Relaxed structures from a DFT study of Pt on Al's site in AlF3 (R-3c)

They can include metastable forms and reference structures, such as a clean host or a free molecule. Learned potentials proposed many of the starting structures, and made any amorphous part.

A periodic cell (Al15F48Pt, charge +1), relaxed in r2SCAN with forces of up to 0.45 eV/Å left:
64
Lattice="-4.884 -8.4593 0 -9.768 0 0 -4.884 -2.8198 -8.323" pbc="T T T"
Pt -19.529 -11.274 -8.319
F -14.264 -9.881 -7.276
F -11.151 -8.159 -7.328
F -16.075 -8.083 -7.275
F -13.614 -7.412 -7.276
F -8.751 -7.357 -7.253
F -6.894 -5.58 -7.329
F -11.251 -3.18 -7.323
F -9.107 -9.821 -7.212
F -11.762 -5.665 -7.247
F -13.718 -4.12 -7.214
F -8.79 -3.899 -7.247
F -6.474 -2.982 -7.218
Al -14.65 -8.459 -6.24
Al -9.774 -8.39 -6.193
Al -12.145 -4.257 -6.193
Al -7.38 -4.272 -6.193
F -15.683 -9.511 -5.207
F -10.773 -9.541 -5.237
F -13.223 -8.826 -5.204
F -15.047 -7.041 -5.203
F -10.271 -7.015 -5.196
F -8.321 -5.392 -5.196
F -13.17 -5.306 -5.154
F -5.881 -4.565 -5.243
F -10.705 -4.515 -5.196
F -12.64 -2.812 -5.242
F -8.357 -8.752 -5.147
F -7.774 -2.863 -5.148
Al -14.65 -5.64 -4.163
Al -9.766 -5.64 -4.163
Al -12.208 -1.41 -4.163
Al -7.324 -1.41 -4.163
F -11.758 -8.416 -3.177
F -6.362 -5.973 -3.172
F -11.175 -2.527 -3.177
F -6.893 -8.467 -3.083
F -8.828 -6.765 -3.13
F -13.651 -6.714 -3.082
F -11.211 -5.887 -3.13
F -9.261 -4.265 -3.13
F -4.485 -4.239 -3.122
F -6.309 -2.453 -3.121
F -3.849 -1.769 -3.118
F -8.758 -1.738 -3.088
Al -12.151 -7.006 -2.133
Al -7.388 -7.022 -2.133
Al -9.757 -2.889 -2.133
Al -4.882 -2.821 -2.085
F -13.056 -8.298 -1.11
F -10.742 -7.381 -1.079
F -5.814 -7.163 -1.112
F -7.769 -5.614 -1.079
F -10.781 -3.921 -1.073
F -3.457 -3.197 -1.05
F -10.426 -1.457 -1.113
F -8.28 -8.1 -1.003
F -12.638 -5.699 -0.998
F -5.918 -3.867 -1.049
F -8.38 -3.12 -0.998
F -5.268 -1.398 -1.049
Al -12.208 -4.23 -0.001
Al -7.324 -4.23 -0.001
Al -4.882 0 -0.001

A periodic cell (Al15F48Pt, charge +3), relaxed in r2SCAN with forces of up to 0.30 eV/Å left:
64
Lattice="-4.884 -8.4593 0 -9.768 0 0 -4.884 -2.8198 -8.323" pbc="T T T"
F -11.124 -8.166 -7.355
F -6.897 -5.557 -7.352
F -14.285 -9.879 -7.279
F -16.057 -8.057 -7.281
F -13.593 -7.43 -7.265
F -11.27 -3.192 -7.343
F -9.103 -9.876 -7.217
F -8.736 -7.382 -7.239
F -11.779 -5.662 -7.242
F -13.76 -4.106 -7.218
F -8.776 -3.877 -7.236
F -6.438 -2.952 -7.229
Al -14.65 -8.458 -6.236
Al -9.791 -8.357 -6.17
Al -12.104 -4.263 -6.167
Al -7.399 -4.302 -6.17
F -10.789 -9.538 -5.261
F -5.878 -4.572 -5.26
F -12.64 -2.812 -5.252
F -15.702 -9.499 -5.218
F -13.237 -8.843 -5.198
F -15.033 -7.041 -5.2
F -10.313 -6.997 -5.198
F -8.316 -5.434 -5.197
F -13.168 -5.29 -5.156
F -10.667 -4.486 -5.193
F -8.384 -8.764 -5.139
F -7.757 -2.874 -5.147
Al -14.649 -5.64 -4.162
Al -9.766 -5.64 -4.162
Al -12.208 -1.41 -4.163
Al -7.324 -1.41 -4.163
F -11.775 -8.405 -3.178
F -6.364 -5.989 -3.169
F -11.147 -2.515 -3.186
F -6.891 -8.467 -3.074
F -8.863 -6.793 -3.131
F -13.654 -6.708 -3.065
F -11.216 -5.843 -3.128
F -9.218 -4.282 -3.127
F -4.498 -4.238 -3.125
F -6.294 -2.436 -3.128
F -3.83 -1.78 -3.106
F -8.743 -1.741 -3.065
Al -12.131 -6.975 -2.156
Al -7.426 -7.017 -2.157
Al -9.741 -2.921 -2.155
Al -4.882 -2.821 -2.089
F -13.092 -8.326 -1.099
F -10.755 -7.402 -1.09
F -5.769 -7.177 -1.108
F -7.752 -5.617 -1.083
F -10.796 -3.896 -1.086
F -5.939 -3.85 -1.06
F -10.433 -1.402 -1.11
F -8.261 -8.087 -0.982
F -12.636 -5.722 -0.972
F -3.475 -3.223 -1.044
F -8.407 -3.113 -0.971
F -5.246 -1.401 -1.046
Al -12.208 -4.23 -0.001
Al -7.324 -4.229 -0.002
Pt -9.769 -0.003 -0.002
Al -4.881 0 -0.001

A periodic cell (Al15F48Pt, charge +3, atomic moments summing to 1.9 μB), relaxed in r2SCAN with forces of up to 0.13 eV/Å left:
64
Lattice="-4.884 -8.4593 0 -9.768 0 0 -4.884 -2.8198 -8.323" pbc="T T T"
F -11.12 -8.171 -7.364
F -6.888 -5.552 -7.359
F -11.28 -3.189 -7.354
F -14.284 -9.88 -7.276
F -16.055 -8.06 -7.283
F -13.591 -7.432 -7.265
F -9.091 -9.884 -7.215
F -8.728 -7.38 -7.227
F -11.783 -5.659 -7.242
F -13.778 -4.101 -7.218
F -8.773 -3.878 -7.237
F -6.428 -2.934 -7.219
Al -14.65 -8.459 -6.235
Al -9.795 -8.354 -6.168
Al -12.102 -4.257 -6.168
Al -7.399 -4.309 -6.169
F -10.794 -9.545 -5.271
F -5.874 -4.569 -5.262
F -12.644 -2.807 -5.257
F -15.701 -9.499 -5.216
F -13.238 -8.844 -5.196
F -15.032 -7.04 -5.202
F -10.329 -6.993 -5.197
F -8.313 -5.451 -5.198
F -13.165 -5.285 -5.153
F -10.657 -4.476 -5.196
F -8.386 -8.765 -5.141
F -7.758 -2.876 -5.149
Al -14.65 -5.64 -4.163
Al -9.766 -5.64 -4.162
Al -12.207 -1.41 -4.163
Al -7.324 -1.41 -4.163
F -11.774 -8.403 -3.177
F -6.367 -5.995 -3.173
F -11.145 -2.513 -3.185
F -6.887 -8.471 -3.069
F -8.874 -6.803 -3.13
F -13.659 -6.712 -3.063
F -11.219 -5.828 -3.127
F -9.202 -4.286 -3.128
F -4.499 -4.239 -3.124
F -6.293 -2.435 -3.13
F -3.83 -1.78 -3.11
F -8.738 -1.734 -3.055
Al -12.133 -6.97 -2.157
Al -7.429 -7.022 -2.157
Al -9.736 -2.925 -2.157
Al -4.881 -2.82 -2.09
F -13.102 -8.346 -1.107
F -10.758 -7.4 -1.088
F -5.754 -7.18 -1.107
F -7.749 -5.621 -1.083
F -10.804 -3.898 -1.097
F -5.941 -3.847 -1.061
F -10.441 -1.395 -1.109
F -8.252 -8.09 -0.971
F -12.643 -5.728 -0.965
F -3.476 -3.219 -1.042
F -8.413 -3.108 -0.96
F -5.247 -1.399 -1.049
Pt -14.65 -8.458 -0.001
Al -12.208 -4.23 -0.001
Al -7.324 -4.23 -0.001
Al -4.882 0 -0.001

A periodic cell (Al15F48Pt, charge -1, atomic moments summing to 2 μB), relaxed in r2SCAN:
64
Lattice="-4.884 -8.4593 0 -9.768 0 0 -4.884 -2.8198 -8.323" pbc="T T T"
F -14.249 -9.892 -7.266
F -11.152 -8.16 -7.327
F -16.074 -8.094 -7.264
F -13.608 -7.414 -7.268
F -6.885 -5.597 -7.331
F -11.234 -3.185 -7.321
F -8.737 -7.263 -7.229
F -11.672 -5.722 -7.232
F -8.865 -3.954 -7.237
F -8.987 -9.679 -7.139
F -13.637 -4.301 -7.136
F -6.653 -2.961 -7.14
Al -14.643 -8.468 -6.25
Al -9.73 -8.423 -6.219
Al -12.177 -4.283 -6.218
Al -7.367 -4.235 -6.222
F -5.855 -4.57 -5.257
F -12.644 -2.806 -5.255
F -10.771 -9.562 -5.245
F -15.678 -9.502 -5.215
F -13.224 -8.848 -5.221
F -15.02 -7.051 -5.217
F -10.241 -7.033 -5.202
F -8.318 -5.373 -5.207
F -10.717 -4.537 -5.203
F -8.348 -8.693 -5.049
F -13.098 -5.342 -5.041
F -7.82 -2.905 -5.048
Al -14.643 -5.647 -4.165
Al -9.759 -5.648 -4.165
Al -12.201 -1.418 -4.165
Al -7.318 -1.418 -4.165
F -11.699 -8.389 -3.282
F -6.421 -5.953 -3.29
F -11.171 -2.603 -3.282
F -6.875 -8.49 -3.075
F -8.801 -6.759 -3.128
F -13.663 -6.724 -3.073
F -11.2 -5.922 -3.124
F -9.278 -4.263 -3.128
F -4.499 -4.244 -3.113
F -6.294 -2.447 -3.11
F -3.84 -1.793 -3.115
F -8.748 -1.734 -3.086
Al -12.151 -7.059 -2.109
Al -7.341 -7.012 -2.113
Al -9.789 -2.873 -2.112
Al -4.876 -2.827 -2.081
F -12.864 -8.334 -1.19
F -5.881 -6.994 -1.194
F -10.533 -1.617 -1.193
F -10.653 -7.34 -1.093
F -7.847 -5.572 -1.099
F -10.782 -4.033 -1.102
F -5.911 -3.881 -1.063
F -3.446 -3.2 -1.066
F -5.27 -1.402 -1.065
F -8.285 -8.11 -1.009
F -12.634 -5.698 -1
F -8.367 -3.134 -1.004
Al -12.202 -4.238 -0.004
Al -7.318 -4.237 -0.004
Pt -9.759 -0.008 -0.005
Al -4.875 -0.007 -0.004

A periodic cell (Al15F48Pt, charge -3), relaxed in r2SCAN with forces of up to 0.43 eV/Å left:
64
Lattice="-4.884 -8.4593 0 -9.768 0 0 -4.884 -2.8198 -8.323" pbc="T T T"
F -16.042 -8.063 -7.274
F -11.128 -8.08 -7.313
F -13.517 -7.544 -7.278
F -8.73 -7.378 -7.287
F -11.744 -5.629 -7.282
F -7.082 -5.598 -7.292
F -14.45 -5.408 -7.344
F -8.93 -3.963 -7.253
Pt -14.184 -3.444 -7.336
F -11.155 -3.065 -7.263
F -6.802 -2.886 -7.257
F -14.215 -9.872 -7.245
F -9.117 -9.816 -7.208
Al -9.725 -8.498 -6.267
Al -12.296 -4.137 -6.282
Al -7.382 -4.143 -6.269
Al -14.622 -8.438 -6.243
F -15.642 -9.454 -5.195
F -10.789 -9.545 -5.243
F -13.217 -8.787 -5.182
F -10.152 -7.056 -5.201
F -15.03 -7.03 -5.213
F -8.365 -5.266 -5.2
F -10.789 -4.571 -5.229
F -8.324 -8.741 -5.116
F -13.132 -5.302 -5.083
F -6.011 -4.568 -5.146
F -12.51 -2.761 -5.076
F -7.854 -2.829 -5.06
Al -12.205 -9.841 -4.15
Al -9.769 -5.602 -4.157
Al -4.877 -5.593 -4.196
Al -7.276 -9.815 -4.109
F -11.668 -8.379 -3.265
F -6.332 -5.924 -3.194
F -11.148 -2.508 -3.201
F -6.872 -8.407 -3.117
F -13.638 -6.653 -3.128
F -8.724 -6.662 -3.111
F -11.19 -5.95 -3.116
F -9.36 -4.182 -3.112
F -4.477 -4.17 -3.141
F -6.284 -2.427 -3.121
F -8.722 -1.68 -3.082
F -3.839 -1.695 -3.072
Al -12.205 -7.057 -2.081
Al -4.869 -2.781 -2.084
Al -7.236 -7.002 -2.019
Al -9.782 -2.721 -2.014
F -12.994 -8.237 -1.209
F -10.489 -1.429 -1.195
F -8.341 -8.092 -1.053
F -10.679 -7.302 -1.066
F -5.856 -7.124 -1.076
F -7.79 -5.546 -1.083
F -10.773 -3.941 -1.066
F -5.871 -3.85 -1.057
F -3.449 -3.161 -1.072
F -8.278 -3.144 -1.105
F -5.31 -1.371 -1.066
F -12.603 -5.618 -1.035
Al -9.76 -8.428 -0.002
Al -12.187 -4.199 -0.008
Al -7.307 -4.184 -0.005

A periodic cell (Al15F48Pt, charge -2, atomic moments summing to 0.9 μB), relaxed in r2SCAN with forces of up to 0.36 eV/Å left:
64
Lattice="-4.884 -8.4593 0 -9.768 0 0 -4.884 -2.8198 -8.323" pbc="T T T"
Pt -5.582 -3.044 -7.58
F -12 -10.313 -7.459
F -14.342 -9.88 -7.3
F -16.089 -8.138 -7.26
F -11.122 -8.023 -7.269
F -13.618 -7.419 -7.277
F -8.734 -7.273 -7.256
F -11.721 -5.68 -7.276
F -6.868 -5.719 -7.268
F -13.621 -4.17 -7.295
F -8.708 -3.912 -7.315
F -11.153 -3.224 -7.3
F -9.074 -9.699 -7.157
Al -14.643 -8.486 -6.255
Al -12.209 -4.257 -6.272
Al -7.235 -4.235 -6.269
Al -9.705 -8.42 -6.233
F -12.638 -2.808 -5.261
F -15.65 -9.546 -5.209
F -10.732 -9.513 -5.191
F -13.216 -8.852 -5.228
F -15.029 -7.084 -5.212
F -10.176 -7.031 -5.183
F -13.171 -5.328 -5.153
F -8.335 -5.284 -5.226
F -10.78 -4.573 -5.189
F -8.305 -8.702 -5.085
F -5.86 -4.624 -5.142
F -7.709 -2.875 -5.144
Al -12.192 -1.419 -4.17
Al -7.298 -1.424 -4.175
Al -14.624 -5.686 -4.137
Al -9.75 -5.638 -4.142
F -6.379 -5.951 -3.252
F -11.723 -8.455 -3.214
F -11.19 -2.577 -3.227
F -6.864 -8.5 -3.125
F -13.612 -6.744 -3.142
F -8.721 -6.703 -3.133
F -11.187 -6.002 -3.101
F -4.434 -4.267 -3.097
F -9.322 -4.232 -3.116
F -6.276 -2.488 -3.126
F -8.736 -1.774 -3.129
F -3.849 -1.798 -3.136
Al -7.248 -7.047 -2.075
Al -9.784 -2.818 -2.067
Al -4.857 -2.846 -2.085
Al -12.225 -7.139 -2.034
F -5.767 -7.136 -1.276
F -8.351 -8.158 -1.152
F -13.041 -8.273 -1.101
F -10.697 -7.393 -1.079
F -7.782 -5.609 -1.068
F -10.756 -4.011 -1.063
F -5.886 -3.896 -1.068
F -3.418 -3.183 -1.061
F -10.443 -1.56 -1.117
F -5.268 -1.443 -1.052
F -12.63 -5.669 -1.032
F -8.335 -3.169 -1.03
Al -12.195 -4.271 -0.011
Al -7.306 -4.25 -0.008
Al -4.837 -0.014 -0.029

A periodic cell (Al15F48Pt, atomic moments summing to 1 μB), relaxed in r2SCAN with forces of up to 0.36 eV/Å left:
64
Lattice="-4.884 -8.4593 0 -9.768 0 0 -4.884 -2.8198 -8.323" pbc="T T T"
F -14.256 -9.885 -7.277
F -16.08 -8.091 -7.271
F -11.142 -8.135 -7.322
F -13.614 -7.418 -7.275
F -11.752 -5.673 -7.254
F -6.87 -5.588 -7.337
F -8.805 -3.914 -7.255
F -11.237 -3.18 -7.322
F -8.737 -7.253 -7.223
F -13.687 -4.149 -7.204
F -6.507 -2.999 -7.199
F -8.995 -9.665 -7.125
Al -14.652 -8.463 -6.247
Al -9.729 -8.389 -6.198
Al -12.174 -4.252 -6.214
Al -7.362 -4.259 -6.22
F -12.661 -2.796 -5.266
F -15.687 -9.505 -5.218
F -10.774 -9.526 -5.229
F -13.232 -8.83 -5.208
F -15.043 -7.043 -5.213
F -10.264 -7.016 -5.194
F -8.321 -5.371 -5.208
F -5.875 -4.568 -5.242
F -10.727 -4.532 -5.207
F -13.158 -5.312 -5.13
F -7.78 -2.87 -5.139
F -8.346 -8.679 -5.048
Al -14.65 -5.643 -4.168
Al -9.765 -5.643 -4.168
Al -12.207 -1.414 -4.167
Al -7.323 -1.414 -4.167
F -11.184 -2.608 -3.285
F -11.751 -8.417 -3.195
F -6.373 -5.976 -3.204
F -6.869 -8.492 -3.066
F -8.805 -6.756 -3.128
F -13.656 -6.718 -3.093
F -11.21 -5.916 -3.127
F -9.268 -4.272 -3.141
F -4.488 -4.244 -3.12
F -6.3 -2.457 -3.126
F -8.757 -1.76 -3.104
F -3.844 -1.782 -3.114
Al -12.169 -7.028 -2.115
Al -7.359 -7.035 -2.121
Al -9.801 -2.899 -2.135
Al -4.879 -2.825 -2.087
F -10.534 -1.623 -1.207
F -13.026 -8.286 -1.138
F -10.727 -7.374 -1.08
F -5.845 -7.138 -1.13
F -7.778 -5.615 -1.08
F -10.794 -4.036 -1.111
F -5.916 -3.87 -1.058
F -3.451 -3.197 -1.063
F -5.274 -1.402 -1.057
F -8.294 -8.108 -1.012
F -12.662 -5.699 -0.998
F -8.388 -3.153 -1.012
Al -12.207 -4.234 -0.006
Al -7.323 -4.234 -0.005
Pt -9.762 -0.008 -0.002
Al -4.882 -0.004 -0.006

A periodic cell (Al15F48Pt, charge +2, atomic moments summing to 1 μB), relaxed in r2SCAN with forces of up to 0.13 eV/Å left:
64
Lattice="-4.884 -8.4593 0 -9.768 0 0 -4.884 -2.8198 -8.323" pbc="T T T"
F -14.275 -9.883 -7.276
F -11.136 -8.174 -7.349
F -16.069 -8.072 -7.278
F -13.601 -7.422 -7.273
F -6.883 -5.56 -7.348
F -11.274 -3.183 -7.346
F -9.096 -9.875 -7.214
F -8.743 -7.375 -7.241
F -11.777 -5.656 -7.246
F -13.766 -4.104 -7.215
F -8.771 -3.887 -7.244
F -6.434 -2.941 -7.214
Al -14.65 -8.459 -6.239
Al -9.791 -8.364 -6.175
Al -12.112 -4.256 -6.175
Al -7.393 -4.301 -6.175
F -10.781 -9.548 -5.259
F -5.876 -4.563 -5.255
F -12.644 -2.809 -5.254
F -15.689 -9.505 -5.205
F -13.227 -8.835 -5.201
F -8.371 -8.759 -5.154
F -15.038 -7.038 -5.203
F -10.315 -6.999 -5.195
F -8.316 -5.437 -5.197
F -13.166 -5.29 -5.157
F -10.668 -4.485 -5.195
F -7.765 -2.871 -5.154
Al -14.65 -5.64 -4.163
Al -9.766 -5.639 -4.163
Al -12.207 -1.41 -4.163
Al -7.324 -1.41 -4.163
F -11.768 -8.408 -3.171
F -6.366 -5.989 -3.169
F -11.159 -2.519 -3.172
F -6.887 -8.469 -3.072
F -8.863 -6.794 -3.131
F -13.656 -6.717 -3.071
F -11.216 -5.842 -3.128
F -9.216 -4.28 -3.13
F -4.493 -4.241 -3.123
F -6.304 -2.444 -3.125
F -3.841 -1.774 -3.12
F -8.75 -1.731 -3.067
Al -12.139 -6.978 -2.151
Al -7.42 -7.023 -2.15
Al -9.74 -2.915 -2.15
Al -4.881 -2.82 -2.087
F -13.098 -8.337 -1.111
F -10.76 -7.391 -1.08
F -5.766 -7.175 -1.11
F -7.755 -5.623 -1.08
F -10.789 -3.905 -1.084
F -5.93 -3.857 -1.053
F -10.436 -1.405 -1.111
F -8.257 -8.095 -0.979
F -12.648 -5.72 -0.977
F -3.462 -3.208 -1.048
F -8.396 -3.106 -0.976
F -5.256 -1.396 -1.05
Al -12.208 -4.23 -0.001
Al -7.324 -4.23 -0.001
Pt -9.767 -0.002 0
Al -4.882 0 -0.001

A periodic cell (Al15F48Pt, charge -4, atomic moments summing to 0.8 μB), relaxed in r2SCAN with forces of up to 0.19 eV/Å left:
64
Lattice="-4.884 -8.4593 0 -9.768 0 0 -4.884 -2.8198 -8.323" pbc="T T T"
Al -14.655 -11.163 -8.313
Al -12.122 -6.997 -8.288
Al -16.911 -7.077 -8.224
F -10.83 -7.989 -7.553
F -15.12 -6.905 -7.546
Pt -14.139 -3.735 -7.521
F -7.074 -5.417 -7.376
F -14.176 -9.72 -7.333
F -16.378 -8.611 -7.303
F -11.551 -5.608 -7.32
F -8.902 -3.798 -7.207
F -11.146 -2.992 -7.238
F -6.723 -2.772 -7.186
F -9.089 -9.79 -7.128
F -8.54 -7.277 -7.063
F -13.082 -7.54 -6.915
Al -14.722 -8.281 -6.379
Al -9.665 -8.451 -6.283
Al -12.299 -4.156 -6.302
Al -7.34 -4.056 -6.27
F -10.945 -9.36 -5.368
F -15.711 -9.368 -5.254
F -15.117 -6.985 -5.156
F -10.173 -6.994 -5.225
F -8.342 -5.224 -5.218
F -10.78 -4.517 -5.209
F -13.122 -5.35 -5.055
F -5.986 -4.511 -5.122
F -12.589 -2.757 -5.072
F -13.44 -8.843 -5.032
F -8.455 -8.756 -4.953
F -7.82 -2.801 -5.011
Al -12.216 -9.762 -4.163
Al -9.758 -5.58 -4.185
Al -4.881 -5.562 -4.166
Al -17.012 -9.796 -4.144
F -10.944 -2.42 -3.387
F -11.7 -8.298 -3.277
F -6.068 -2.245 -3.259
F -6.36 -5.845 -3.161
F -6.85 -8.365 -3.136
F -13.674 -6.636 -3.102
F -8.722 -6.643 -3.116
F -11.183 -5.905 -3.137
F -9.281 -4.201 -3.116
F -4.441 -4.147 -3.124
F -8.531 -1.768 -2.906
F -3.617 -1.752 -2.909
Al -12.218 -6.987 -2.075
Al -9.784 -2.767 -2.061
Al -4.822 -2.746 -2.053
Al -7.239 -6.984 -2.021
F -11.013 -3.901 -1.376
F -6.072 -3.739 -1.267
F -12.974 -8.18 -1.204
F -10.533 -1.491 -1.229
F -8.333 -8.074 -1.055
F -10.664 -7.26 -1.113
F -5.843 -7.153 -1.123
F -12.661 -5.585 -1.056
F -7.796 -5.579 -0.987
F -5.287 -1.317 -1.048
F -8.49 -3.269 -0.901
F -3.606 -3.251 -0.892

A periodic cell (Al15F48Pt, charge +3), relaxed in HSE06 with forces of up to 0.41 eV/Å left:
64
Lattice="-4.884 -8.4593 0 -9.768 0 0 -4.884 -2.8198 -8.323" pbc="T T T"
Al -7.325 -7.05 -8.322
F -11.102 -8.17 -7.362
F -6.907 -5.541 -7.36
F -11.284 -3.211 -7.354
F -14.318 -9.886 -7.282
F -16.051 -8.035 -7.28
F -13.576 -7.455 -7.271
F -9.085 -9.926 -7.249
F -8.729 -7.405 -7.222
F -11.8 -5.655 -7.232
F -13.809 -4.065 -7.233
F -8.754 -3.861 -7.233
F -6.398 -2.907 -7.248
Al -14.649 -8.46 -6.236
Al -9.805 -8.318 -6.14
Al -12.065 -4.269 -6.144
Al -7.419 -4.33 -6.149
F -10.786 -9.536 -5.28
F -5.885 -4.583 -5.276
F -12.629 -2.812 -5.271
F -15.715 -9.477 -5.208
F -13.242 -8.875 -5.203
F -14.996 -7.036 -5.2
F -10.353 -6.973 -5.191
F -8.321 -5.472 -5.194
F -13.161 -5.262 -5.153
F -10.63 -4.464 -5.185
F -8.404 -8.777 -5.141
F -7.738 -2.889 -5.147
Al -14.649 -5.639 -4.162
Al -9.767 -5.639 -4.161
Al -12.205 -1.41 -4.16
Al -7.324 -1.411 -4.166
F -11.796 -8.392 -3.183
F -6.374 -6.017 -3.177
F -11.129 -2.506 -3.179
F -6.899 -8.465 -3.055
F -8.904 -6.816 -3.139
F -11.215 -5.806 -3.132
F -9.181 -4.309 -3.128
F -4.529 -4.242 -3.128
F -6.285 -2.407 -3.131
F -3.811 -1.804 -3.112
F -13.651 -6.696 -3.046
F -8.735 -1.756 -3.045
Al -12.114 -6.951 -2.177
Al -7.469 -7.009 -2.182
Al -9.727 -2.96 -2.183
Al -4.883 -2.822 -2.088
F -13.131 -8.367 -1.083
F -10.774 -7.419 -1.099
F -5.723 -7.2 -1.09
F -7.731 -5.626 -1.091
F -10.804 -3.87 -1.097
F -5.963 -3.828 -1.06
F -10.439 -1.341 -1.083
F -8.248 -8.07 -0.973
F -12.622 -5.739 -0.962
F -3.487 -3.248 -1.041
F -8.434 -3.107 -0.956
F -5.222 -1.399 -1.044
Pt -14.646 -8.45 -0.005
Al -7.325 -4.23 0.001
Al -4.882 -0.002 -0.006

A periodic cell (Al15F48Pt, charge +2, net moment 1 μB), relaxed in HSE06 with forces of up to 0.20 eV/Å left:
64
Lattice="-4.884 -8.4593 0 -9.768 0 0 -4.884 -2.8198 -8.323" pbc="T T T"
F -14.299 -9.886 -7.278
F -11.124 -8.159 -7.345
F -16.06 -8.051 -7.279
F -13.591 -7.442 -7.279
F -6.905 -5.557 -7.345
F -11.268 -3.204 -7.345
F -9.111 -9.907 -7.231
F -8.737 -7.394 -7.237
F -11.799 -5.654 -7.236
F -13.785 -4.075 -7.232
F -8.76 -3.871 -7.237
F -6.401 -2.938 -7.233
Al -14.65 -8.459 -6.24
Al -9.796 -8.353 -6.167
Al -12.101 -4.257 -6.167
Al -7.4 -4.31 -6.166
F -10.787 -9.529 -5.258
F -5.887 -4.578 -5.258
F -12.623 -2.81 -5.258
F -15.702 -9.484 -5.203
F -13.236 -8.858 -5.203
F -8.387 -8.771 -5.153
F -15.011 -7.035 -5.204
F -10.312 -6.991 -5.193
F -8.322 -5.437 -5.194
F -13.166 -5.268 -5.152
F -10.663 -4.491 -5.194
F -7.743 -2.879 -5.153
Al -14.65 -5.639 -4.163
Al -9.766 -5.64 -4.163
Al -12.208 -1.41 -4.163
Al -7.324 -1.41 -4.163
F -11.789 -8.4 -3.172
F -6.365 -6.011 -3.173
F -11.144 -2.508 -3.172
F -6.909 -8.468 -3.068
F -8.868 -6.788 -3.131
F -13.644 -6.701 -3.068
F -11.209 -5.842 -3.132
F -9.22 -4.288 -3.132
F -4.52 -4.244 -3.122
F -6.295 -2.421 -3.123
F -8.745 -1.75 -3.067
F -3.83 -1.795 -3.123
Al -12.131 -6.969 -2.16
Al -7.43 -7.023 -2.158
Al -9.735 -2.926 -2.159
Al -4.882 -2.82 -2.085
F -13.133 -8.339 -1.092
F -10.772 -7.408 -1.088
F -5.745 -7.204 -1.094
F -7.733 -5.625 -1.089
F -10.794 -3.885 -1.089
F -10.421 -1.373 -1.095
F -8.263 -8.075 -0.98
F -12.627 -5.722 -0.98
F -5.941 -3.837 -1.047
F -3.471 -3.228 -1.047
F -8.407 -3.12 -0.98
F -5.233 -1.393 -1.047
Al -12.208 -4.23 -0.001
Al -7.324 -4.23 -0.001
Pt -9.768 -0.002 0
Al -4.882 0 -0.001

A periodic cell (Al15F48Pt, charge +1), relaxed in HSE06:
64
Lattice="-4.884 -8.4593 0 -9.768 0 0 -4.884 -2.8198 -8.323" pbc="T T T"
F -14.281 -9.882 -7.276
F -16.067 -8.069 -7.276
F -11.144 -8.147 -7.331
F -13.605 -7.428 -7.278
F -6.906 -5.58 -7.331
F -11.249 -3.193 -7.332
F -9.142 -9.837 -7.225
F -8.739 -7.371 -7.245
F -11.78 -5.665 -7.243
F -13.713 -4.079 -7.225
F -8.781 -3.883 -7.244
F -6.44 -3.003 -7.225
Al -14.65 -8.459 -6.241
Al -9.776 -8.394 -6.196
Al -12.146 -4.253 -6.196
Al -7.375 -4.271 -6.196
F -15.69 -9.493 -5.203
F -10.787 -9.532 -5.246
F -13.233 -8.844 -5.205
F -15.024 -7.04 -5.205
F -10.259 -7.016 -5.198
F -8.326 -5.378 -5.197
F -5.884 -4.579 -5.247
F -10.711 -4.523 -5.198
F -12.625 -2.807 -5.247
F -8.368 -8.766 -5.148
F -13.172 -5.285 -5.147
F -7.756 -2.866 -5.147
Al -14.65 -5.64 -4.163
Al -9.766 -5.639 -4.163
Al -12.208 -1.41 -4.163
Al -7.324 -1.41 -4.163
F -11.776 -8.413 -3.178
F -6.36 -5.994 -3.179
F -11.163 -2.513 -3.178
F -6.907 -8.472 -3.078
F -8.821 -6.756 -3.128
F -13.648 -6.7 -3.079
F -11.205 -5.901 -3.129
F -9.273 -4.263 -3.128
F -4.508 -4.239 -3.121
F -6.298 -2.435 -3.12
F -3.841 -1.786 -3.122
F -8.744 -1.747 -3.08
Al -12.157 -7.008 -2.13
Al -7.385 -7.026 -2.13
Al -9.756 -2.884 -2.129
Al -4.882 -2.82 -2.084
F -13.092 -8.276 -1.1
F -10.751 -7.396 -1.082
F -5.819 -7.201 -1.1
F -7.752 -5.614 -1.082
F -10.793 -3.909 -1.08
F -10.388 -1.442 -1.101
F -8.283 -8.086 -0.994
F -12.625 -5.699 -0.995
F -5.927 -3.851 -1.048
F -3.465 -3.21 -1.05
F -8.387 -3.132 -0.995
F -5.251 -1.398 -1.049
Al -12.208 -4.23 -0.001
Al -7.324 -4.23 -0.001
Pt -9.766 0.001 0
Al -4.882 0 -0.001
